{"formula": "Yb6NpO12", "sg": "R-3, No. 148", "xc": "r2SCAN+U", "calculated Eg [eV]": 0.65}
{"formula": "C32H16Cl2GeN8", "sg": "P-1, No. 2", "xc": "HSE06", "calculated Eg [eV]": 1.30}
{"formula": "LaScHfIr2", "sg": "I-4m2, No. 119", "xc": "r²SCAN", "calculated Eg [eV]": 0.00}
{"formula": "CaMg4Au5", "sg": "P4/mmm", "xc": "r²SCAN", "calculated Eg [eV]": 0.00}
{"formula": "Mg2CrO2(BO3)", "sg": "Pbam, No. 55", "xc": "HSE06", "calculated Eg [eV]": 5.00}
{"formula": "K4EuP2S8", "sg": "Ibam, No. 72", "xc": "HSE06", "calculated Eg [eV]": 2.65}
{"formula": "Ag(NH3)CN", "sg": "Pbcm, No. 57", "xc": "HSE06", "calculated Eg [eV]": 3.04}
{"formula": "Li2Ca2P6O18·8H2O", "sg": "P-1, No. 2", "xc": "HSE06", "calculated Eg [eV]": 7.34}
{"formula": "KZrF5", "sg": "P-1, No. 2", "xc": "HSE06", "calculated Eg [eV]": 8.10}
{"formula": "SnGeS3", "sg": "P21/c, No. 14", "xc": "GW (G₀W₀@r2SCAN)", "calculated Eg [eV]": 2.54, "experimental value": "band gap 2.23 eV"}
{"formula": "LaAm5N6", "sg": "C2/m, No. 12", "xc": "HSE06", "calculated Eg [eV]": 0.00}
{"formula": "BiMoO4Cl", "sg": "C2/m, No. 12", "xc": "HSE06", "calculated Eg [eV]": 4.33}